Calculated properties

At the SevenNet-l3i5 (machine-learned potential) level, Cs₂MgPbSeS₃ in Cm shows a transverse speed of sound in a polycrystal of 1.190 km/s and an elastic Debye temperature of 123.2 K.
According to rSCAN, InRh₂Si in P4/mmm has a density of states within about 0.2 eV of the Fermi level of 0.306 states/eV per atom and a mean Fermi velocity of 5.910 10⁵ m/s.
At the r2SCAN meta-GGA level, BaSrB₂Se₅ in P1 shows a static dielectric constant of 8.
At the HSE06 hybrid DFT level, HfZrPt₂Ga₄ in Amm2 shows a volume of 17 Å³ per atom.
According to DFT (PBEsol), NbRu in Pmmn has a density of 10.34 g/cm³, a mean distance to the nearest neighbour of 2.642 Å, a lattice constant a of 2.824 Å, a lattice constant b of 4.601 Å, a lattice constant c of 4.794 Å and a mean distance from the Nb site to its 12 nearest neighbours of 2.819 Å.
According to r2SCAN meta-GGA, Al₂Se₃ in Cc (biaxial ε∥ = -1%, (001) plane) has a volume of 25 Å³ per atom. Experimentally, unstrained Al2Se3 (Cc) has a volume of 24.63 Å³/atom (diffraction).
According to r2SCAN meta-GGA, Cs2YbCl4 in I4/mmm (+0.75% biaxial strain in the (001) plane) has a volume of 36 Å³ per atom.
According to SCAN+rVV10, TiTeS in Cm has a formation energy of -1.0 eV per atom.
At the DFT (PBEsol) level, LiAgS in F4̄3m shows a formation energy of -0.7 eV per atom.
At the r2SCAN meta-GGA level, ordered In₀.₈Al₀.₂Sb in R3m shows a transverse speed of sound in a polycrystal of 2.127 km/s and an elastic Debye temperature of 217.7 K.
At the DFT (PBEsol) level, Pd2Te2I3Br in Pm shows a calculated band gap of 0.0 eV.
At the PET-OMat-S (machine-learned potential) level, InGa₆P₅As₂ in R3m (under uniaxial strain of -1.5% in the [112̄0] direction) shows a volume of 22 Å³ per atom.